Crystal, Space group, Case, measured, Functional, Remark, Result
Cu₂SnS₂Se, Cmc2₁, -, -, PBEsol, -, volume 20.7 Å³ per atom
Cd₂Hg₂SeTe₃, P3m1, -, -, PBEsol, -, volume 32.8 Å³ per atom
Au₂AgSn₄, R3̄m, pressurized to 4.5 GPa, -, LDA, -, density of states within about 0.2 eV of the Fermi level 0.388 states/eV per atom
MgCdHg₄S₆, Cm, under uniaxial strain of -0.8% in the [100] direction, -, PBEsol, -, "hole mass (harmonic mean over directions) 0.165 m_e; energy relative to the unstrained cell 0.251 meV/atom; uniaxial stress, positive in tension -0.364 GPa"
LuIrSi₃, I4mm, -, -, r²SCAN, -, density of states within about 0.2 eV of the Fermi level 0.241 states/eV per atom
Ni₃Sn, I4/mmm, -, -, PET-OMat-S (machine-learned potential), -, shear modulus (Hill average) 55.49 GPa; Young's modulus (Hill average) 149.5 GPa; elastic constant C11 223.6 GPa; elastic constant C12 114.9 GPa; elastic constant C13 148.4 GPa; elastic constant C33 197.1 GPa
BaAl2SnO6, P4/mmm, at 12 GPa, -, revTPSS, -, volume 10.1 Å³ per atom
KBaAgHfS₄, P4̄2c, -, -, MS1, -, onset of strong absorption (10 per μm) 3.225 eV; reflectance at 589 nm 18.04 %; refractive index at 589 nm 2.471; extinction coefficient at 589 nm 0.111; refractive index at 193 nm 1.980; extinction coefficient at 193 nm 1.258
BiS2, C2/m, on the lattice of SbS2, "BiS2 (monoclinic high-pressure phase, C2/m): band gap 1.1 eV (powder, UV-Vis-NIR spectroscopy)", r2SCAN+rVV10, -, computed band gap 0.51 eV
scandium tantalate, P2₁, [100]–[010] shear strain: +3%, -, rev-vdW-DF2, doubtful, hole mass (harmonic mean over directions) 2.898 m_e
Sr₂CoIn₂O₆, C2/m, -, -, PBEsol+SOC, -, "density of states within about 0.4 eV of the Fermi level 0.284 states/eV per atom; largest spin moment on one atom 2.554 μB; largest orbital moment on one atom, in size 0.138 μB"
Pb4SnSTe4, I4/mmm, -1.6% uniaxial strain along [001], -, r²SCAN, -, volume 32.6 Å³ per atom